DFT results

| crystal | space group | case | functional | remark | volume [Å³ per atom] | lab value |
|---|---|---|---|---|---|---|
| titanium vanadium oxide (TiVO<sub>4</sub>) | I-4m2, No. 119 | under 8 GPa pressure | DFT-PBE | - | 11 | - |
| ordered GeS<sub>0.5</sub>Se<sub>0.5</sub> | Pmn2<sub>1</sub>, No. 31 | under 1.5 GPa pressure | rVV10 | - | 23 | - |
| SrPbPBr | Pmm2, No. 25 | - | DFT-PBEsol | - | 40 | - |
| cubic perovskite lead titanium oxide | - | Pmmm initial structure | BLYP+U | - | 13 | PbTiO3 (P4mm): volume 12.66 Å³/atom (90 K, diffraction) |
| barium zirconium lead oxide (Ba<sub>2</sub>ZrPbO<sub>6</sub>) | P4/mmm, No. 123 | - | DFT-PBE | - | 16 | - |
| ordered Ba<sub>0.5</sub>Sr<sub>0.5</sub>Zr<sub>0.5</sub>Ti<sub>0.5</sub>O<sub>3</sub> | F-43m, No. 216 | - | DFT-PBEsol | - | 13 | - |
| ordered Cd<sub>0.875</sub>Zn<sub>0.125</sub>S<sub>0.5</sub>Te<sub>0.5</sub> | R3m, No. 160 | uniaxial [0001] strain of +3% | PET-OMat-S (machine-learned potential) | - | 31 | - |
| perovskite-type Mn<sub>4</sub>C | - | - | DFT-PBE | doubtful | 11 | - |
| HFeSe<sub>2</sub> | P-1, No. 2 | under 6 GPa pressure | DFT-PBEsol | - | 14 | - |
| indium aluminum phosphide (InAl<sub>2</sub>P<sub>3</sub>) | P3m1, No. 156 | under 6 GPa pressure | DFT-PBE | - | 21 | - |
| magnesium copper aluminum oxide (MgCuAl<sub>4</sub>O<sub>8</sub>) | F-43m, No. 216 | - | SevenNet-l3i5 (machine-learned potential) | - | 10 | - |
| ordered InSe<sub>0.125</sub>S<sub>0.125</sub>Te<sub>0.75</sub> | Cmm2, No. 35 | under 4.5 GPa pressure | DFT-PBE | - | 27 | - |
| ruthenium nickel silicide (RuNiSi<sub>2</sub>) | P2<sub>1</sub>, No. 4 | +2% (001) biaxial strain | DFT-PBEsol | - | 12 | - |
| cadmium manganese telluride (CdMnTe<sub>2</sub>) | Cm, No. 8 | uniaxial [010] strain of -1.5% | DFT-PBEsol | - | 31 | - |
| ordered Ga<sub>0.5</sub>Al<sub>0.5</sub>As<sub>0.5</sub>Sb<sub>0.5</sub> | P3m1, No. 156 | - | DFT-PBEsol | - | 26 | - |
| Ti3MoS8 | P-6m2 | - | GFN1-xTB (tight binding) | doubtful: it relaxed to a cell whose proportions differ from the given one's by over 8% | 17 | - |
| In<sub>5</sub>NP<sub>3</sub>As | P1, No. 1 | Cm-type ordering | DFT-PBE | - | 25 | - |
| barium titanium oxide | Amm2, No. 38 | - | CHGNet 0.3.0 (machine-learned potential) | - | 14 | volume 12.85 Å³/atom (diffraction) |
| titanium tantalum silicide (TiTaSi<sub>2</sub>) | P-6m2, No. 187 | uniaxial [001] strain of -1.2% | DFT-PBEsol | - | 15 | - |
| rock-salt titanium mononitride | Fm-3m, No. 225 | - | DFT (r2SCAN) | - | 10 | volume 9.51 Å³/atom (diffraction) |
| 2H-indium(III) arsenide | - | - | GFN1-xTB (tight binding) | - | 28 | InAs (F-43m): volume 27.79 Å³/atom (diffraction) |
| strontium lutetium gallium oxide (SrLuGaO<sub>4</sub>) | I4mm, No. 107 | - | MACE-MPA-0 (machine-learned potential) | - | 13 | - |
| rhombohedral bismuth | - | uniaxial [1-100] strain of +3% | AM05 | doubtful: the cells may differ in a second way, such as a distortion that only some of them made, so their differences needn't come from the stated change | 35 | unstrained Bi (R-3m): volume 35.39 Å³/atom (diffraction) |
| lithium cobalt niobium oxide (Li<sub>2</sub>Co<sub>3</sub>NbO<sub>8</sub>) | P6<sub>3</sub>mc, No. 186 | - | PBE+U | - | 10 | - |
| tungsten mononitride | I4/mmm, No. 139 | -1.2% (001) biaxial strain | DFT (LDA) | - | 11 | unstrained WN (P-6m2): volume 10.23 Å³/atom (diffraction) |
| Al<sub>2</sub>NP | R3m, No. 160 | - | DFT-PBEsol | - | 15 | - |
| BeGeCTe | I2<sub>1</sub>2<sub>1</sub>2<sub>1</sub>, No. 24 | - | DFT (r2SCAN) | - | 17 | - |
| palladium cobalt boride (PdCo<sub>2</sub>B) | Pnma, No. 62 | - | DFT-PBEsol | - | 10 | - |
| PdGeO<sub>2</sub> | R-3m, No. 166 | -1.2% (0001) biaxial strain | MACE-MPA-0 (machine-learned potential) | - | 12 | - |
| Pt2AgZn | Pmmm | -2% biaxial strain in the (100) plane | DFT (r2SCAN) | - | 15 | - |
| ordered Cd<sub>0.5</sub>Zn<sub>0.5</sub>Se | P3m1, No. 156 | under 6 GPa pressure | DFT (r2SCAN) | - | 24 | - |
| ordered Ta<sub>0.25</sub>Nb<sub>0.75</sub>P | Pmm2, No. 25 | - | PET-MAD-S 1.6 (machine-learned potential) | - | 16 | - |